First-principles data

Within r2SCAN meta-GGA, ordered Si$_{0.25}$Ge$_{0.75}$C in Cm is found to have a density of 5.300 g/cm³, a mean distance to the nearest neighbour of 1.929 Å, a lattice constant a of 31.83 Å, a lattice constant b of 3.191 Å, a lattice constant c of 5.525 Å and a β of the conventional cell of 99.99 °.
Within r2SCAN meta-GGA, Ag$_{3}$Al$_{2}$AuHg$_{2}$Sc$_{8}$ in Cm is found to have a density of 6.860 g/cm³, a mean distance to the nearest neighbour of 2.894 Å, a lattice constant a of 16.18 Å, a lattice constant b of 4.843 Å, a lattice constant c of 8.377 Å and a β of the conventional cell of 100.1 °.
CuMn$_{3}$O$_{4}$ in Fmmm was studied in r2SCAN meta-GGA, where its density equals 5.375 g/cm³, its mean distance to the nearest neighbour equals 1.941 Å, its lattice constant a equals 5.730 Å, its lattice constant b equals 6.099 Å, its lattice constant c equals 10.34 Å and its mean distance from Cu to its 4 nearest neighbours equals 2.086 Å.
AgCdS$_{4}$TlZn in I$\bar{4}$ was studied in DFT (PBEsol), where its density equals 5.510 g/cm³, its mean distance to the nearest neighbour equals 2.403 Å, its lattice constant a equals 5.729 Å, its lattice constant c equals 11.36 Å, its mean distance from Cd to its 4 nearest neighbours equals 2.534 Å and its mean distance from Zn to its 4 nearest neighbours equals 2.331 Å.
Within HSE06 hybrid DFT, CDA in Fdd2 is found to have a density of 3.482 g/cm³, a mean distance to the nearest neighbour of 1.488 Å, a lattice constant a of 11.28 Å, a lattice constant b of 11.66 Å, a lattice constant c of 7.944 Å and a mean distance from As to its 4 nearest neighbours of 1.700 Å. Measurements on CsH2AsO4 (Fdd2) find a = 11.103, b = 11.516, c = 7.87 Å (diffraction, on the paper's own axes). Measurements on CsH2AsO4 (I-42d) find a density of 3.53 g/cm³ (single crystal).
Within HSE06 hybrid DFT, ordered Hf$_{0.5}$Ti$_{0.5}$NiSi$_{0.5}$Ge$_{0.5}$ in Cm is found to have a density of 8.102 g/cm³, a mean distance to the nearest neighbour of 2.402 Å, a lattice constant a of 13.32 Å, a lattice constant b of 4.005 Å, a lattice constant c of 6.937 Å and a β of the conventional cell of 99.99 °.
Within r2SCAN meta-GGA, Ba$_{3}$Bi$_{3}$In$_{2}$Sb in Cm is found to have a density of 6.643 g/cm³, a mean distance to the nearest neighbour of 3.196 Å, a lattice constant a of 17.89 Å, a lattice constant b of 4.888 Å, a lattice constant c of 8.383 Å and a β of the conventional cell of 108.5 °.
Within r2SCAN meta-GGA, Bi$_{2}$CuPd$_{10}$Zn in I4/mmm is found to have a density of 11.23 g/cm³, a mean distance to the nearest neighbour of 2.738 Å, a lattice constant a of 5.547 Å, a lattice constant c of 15.49 Å, a mean distance from Zn to its 12 nearest neighbours of 2.749 Å and a mean distance from Cu to its 12 nearest neighbours of 2.745 Å.
GeO$_{6}$Si$_{2}$ in Ima2 was studied in r2SCAN meta-GGA, where its density equals 3.091 g/cm³, its mean distance to the nearest neighbour equals 1.626 Å, its lattice constant a equals 9.105 Å, its lattice constant b equals 4.863 Å, its lattice constant c equals 10.91 Å and its mean distance from Si to its 4 nearest neighbours equals 1.614 Å.
Mg5ZnGe3O12 in P1 was studied in r2SCAN meta-GGA, where its density equals 3.544 g/cm³, its mean distance to the nearest neighbour equals 1.807 Å, its lattice constant a equals 8.807 Å, its lattice constant b equals 8.816 Å, its lattice constant c equals 8.817 Å and its mean distance from Zn to its 4 nearest neighbours equals 1.965 Å.
Within r²SCAN+D3(BJ), C$_{2}$F$_{6}$SiTi$_{6}$ in P$\bar{3}$1m is found to have a density of 4.180 g/cm³, a mean distance to the nearest neighbour of 2.066 Å, a lattice constant a of 5.504 Å, a lattice constant c of 6.862 Å, a mean distance from C to its 6 nearest neighbours of 2.124 Å and a mean distance from Si to its 6 nearest neighbours of 2.370 Å.
Si$_{2}$Ta$_{5}$V in P$\bar{4}$m2 was studied in r2SCAN meta-GGA, where its density equals 13.12 g/cm³, its mean distance to the nearest neighbour equals 2.585 Å, its lattice constant a equals 5.071 Å, its lattice constant c equals 4.978 Å, its mean distance from V to its 14 nearest neighbours equals 2.931 Å and its mean distance from Ta to its 14 nearest neighbours equals 2.928 Å.
ordered Y$_{2}$PTe$_{0.25}$Se$_{0.75}$ in Imm2 was studied in r2SCAN meta-GGA, where its density equals 5.133 g/cm³, its mean distance to the nearest neighbour equals 2.830 Å, its lattice constant a equals 4.032 Å, its lattice constant b equals 27.58 Å, its lattice constant c equals 6.979 Å and its mean distance from Te to its 6 nearest neighbours equals 3.090 Å.
ordered HfCuSn$_{0.5}$Si$_{0.5}$As$_{0.75}$P$_{0.25}$ in Fmm2 was studied in r2SCAN meta-GGA, where its density equals 9.412 g/cm³, its mean distance to the nearest neighbour equals 2.586 Å, its lattice constant a equals 7.468 Å, its lattice constant b equals 7.469 Å, its lattice constant c equals 19.20 Å and its mean distance from As to its 8 nearest neighbours equals 2.653 Å.
ordered Cd$_{2}$SnSe$_{1.5}$S$_{2.5}$ in Pm was studied in HSE06 hybrid DFT, where its density equals 4.538 g/cm³, its mean distance to the nearest neighbour equals 2.472 Å, its lattice constant a equals 6.873 Å, its lattice constant b equals 8.603 Å, its lattice constant c equals 6.933 Å and its β of the conventional cell equals 104.6 °.
C$_{3}$Hf$_{4}$Lu$_{2}$N$_{3}$ in P2/m was studied in r2SCAN meta-GGA, where its density equals 12.59 g/cm³, its mean distance to the nearest neighbour equals 2.289 Å, its lattice constant a equals 5.675 Å, its lattice constant b equals 3.281 Å, its lattice constant c equals 8.089 Å and its β of the conventional cell equals 90.10 °.
Within DFT (PBEsol), ordered Fe$_{2}$GaSn$_{0.5}$Ge$_{0.5}$ in I4/mmm is found to have a density of 9.321 g/cm³, a mean distance to the nearest neighbour of 2.481 Å, a lattice constant a of 4.106 Å, a lattice constant c of 23.43 Å, a mean distance from Ga to its 8 nearest neighbours of 2.528 Å and a mean distance from Sn to its 8 nearest neighbours of 2.572 Å.
Within r2SCAN meta-GGA, BiGa$_{2}$Mg$_{5}$ in I4/mmm is found to have a density of 4.553 g/cm³, a mean distance to the nearest neighbour of 3.113 Å, a lattice constant a of 6.253 Å, a lattice constant c of 8.767 Å, a mean distance from Bi to its 12 nearest neighbours of 3.118 Å and a mean distance from Mg to its 12 nearest neighbours of 3.118 Å.
Within r2SCAN meta-GGA, Fe$_{2}$Pd$_{4}$Pt$_{2}$V in C2/m (remark: doubtful) is found to have a density of 12.62 g/cm³, a mean distance to the nearest neighbour of 2.622 Å, a lattice constant a of 11.26 Å, a lattice constant b of 3.900 Å, a lattice constant c of 8.106 Å and a β of the conventional cell of 133.7 °.
Within r2SCAN meta-GGA, CsI$_{3}$Na$_{2}$ in C2/m is found to have a density of 3.806 g/cm³, a mean distance to the nearest neighbour of 3.364 Å and a mean distance from Na to its 6 nearest neighbours of 3.285 Å.
Within r2SCAN meta-GGA, Ca2Zn7Cu5Ge4 in Fmm2 is found to have a density of 6.666 g/cm³, a mean distance to the nearest neighbour of 2.584 Å, a lattice constant a of 8.066 Å, a lattice constant b of 8.087 Å, a lattice constant c of 17.51 Å and a mean distance from Cu to its 6 nearest neighbours of 2.549 Å.
ordered Ba$_{0.5}$Sr$_{1.5}$NiO$_{4}$ in Amm2 was studied in DFT (PBEsol), where its density equals 5.914 g/cm³, its mean distance to the nearest neighbour equals 2.088 Å, its lattice constant a equals 5.406 Å, its lattice constant b equals 5.405 Å, its lattice constant c equals 12.41 Å and its mean distance from Ba to its 9 nearest neighbours equals 2.672 Å.
Within r²SCAN+rVV10, Br$_{2}$I$_{4}$Mg$_{2}$Mn in C2/m is found to have a density of 4.458 g/cm³, a mean distance to the nearest neighbour of 2.772 Å, a lattice constant a of 7.005 Å, a lattice constant b of 12.11 Å, a lattice constant c of 6.774 Å and a β of the conventional cell of 91.58 °.
Within HSE06 hybrid DFT, ordered In$_{0.25}$Al$_{0.75}$As$_{0.5}$P$_{0.5}$ in Pmm2 is found to have a density of 3.707 g/cm³, a mean distance to the nearest neighbour of 2.421 Å, a lattice constant a of 4.002 Å, a lattice constant b of 8.035 Å, a lattice constant c of 5.677 Å and a mean distance from Al to its 4 nearest neighbours of 2.421 Å.
Hf$_{5}$Mn$_{2}$Ru$_{4}$Sc in I4/mmm was studied in DFT (PBEsol), where its density equals 12.61 g/cm³, its mean distance to the nearest neighbour equals 2.737 Å, its lattice constant a equals 4.481 Å, its lattice constant c equals 19.04 Å, its mean distance from Sc to its 14 nearest neighbours equals 2.939 Å and its mean distance from Hf to its 14 nearest neighbours equals 2.925 Å.
Within r2SCAN meta-GGA, Ag$_{2}$Ir$_{4}$Rh in Cmcm is found to have a density of 17.20 g/cm³, a mean distance to the nearest neighbour of 2.675 Å, a lattice constant a of 3.872 Å, a lattice constant b of 27.95 Å, a lattice constant c of 3.881 Å and a mean distance from Rh to its 12 nearest neighbours of 2.791 Å.
Within DFT (PBEsol), Co$_{4}$Fe$_{2}$Ni$_{2}$Pt in C2/m is found to have a density of 10.90 g/cm³, a mean distance to the nearest neighbour of 2.423 Å, a lattice constant a of 7.952 Å, a lattice constant b of 3.576 Å, a lattice constant c of 7.452 Å and a β of the conventional cell of 108.5 °.
CuIn$_{4}$Mn$_{3}$ in I4/mmm was studied in DFT (PBEsol) (remark: not the ground state), where its density equals 8.648 g/cm³, its mean distance to the nearest neighbour equals 2.812 Å, its lattice constant a equals 5.946 Å, its lattice constant c equals 7.468 Å, its mean distance from Mn to its 12 nearest neighbours equals 2.865 Å and its mean distance from Cu to its 12 nearest neighbours equals 2.865 Å.
Within r2SCAN meta-GGA, ordered Mo$_{0.25}$W$_{0.75}$Pt in Fmm2 is found to have a density of 19.40 g/cm³, a mean distance to the nearest neighbour of 2.740 Å, a lattice constant a of 5.480 Å, a lattice constant b of 8.978 Å, a lattice constant c of 9.936 Å and a mean distance from Mo to its 12 nearest neighbours of 2.787 Å.
Ag$_{6}$CdHg$_{2}$S$_{6}$Se$_{6}$Sn$_{3}$ in P1 was studied in HSE06 hybrid DFT, where its density equals 5.679 g/cm³, its mean distance to the nearest neighbour equals 2.489 Å, its lattice constant a equals 7.468 Å, its lattice constant b equals 8.288 Å, its lattice constant c equals 11.11 Å and its mean distance from Hg to its 4 nearest neighbours equals 2.644 Å.
ordered La$_{2}$YSb$_{1.5}$P$_{0.5}$ in Amm2 was studied in r2SCAN meta-GGA, where its density equals 6.193 g/cm³, its mean distance to the nearest neighbour equals 3.116 Å, its lattice constant a equals 4.351 Å, its lattice constant b equals 11.72 Å, its lattice constant c equals 11.88 Å and its mean distance from Sb to its 9 nearest neighbours equals 3.337 Å.
Within r2SCAN meta-GGA, Au$_{2}$BiNi$_{6}$SbSn$_{4}$ in P1 is found to have a density of 10.43 g/cm³, a mean distance to the nearest neighbour of 2.579 Å, a lattice constant a of 6.359 Å, a lattice constant b of 6.665 Å, a lattice constant c of 6.674 Å and a mean distance from Sb to its 5 nearest neighbours of 2.616 Å.